compound; space group; system; theory; result; experiment
delafossite silver indium oxide; -; under biaxial strain of -3% in the (11-20) plane, other dimensions fixed; HSE06; "calculated smallest direct gap 2.902 eV; energy relative to the unstrained cell 30.96 meV/atom; mean in-plane stress, positive in tension -11.71 GPa"; unstrained AgInO2 (3-layer polytype, R-3m): smallest direct gap 3.0 eV (powder, diffuse reflectance)
tetragonal Co4Al3Si; P4/mmm; -; r2SCAN; bulk modulus 201 GPa; -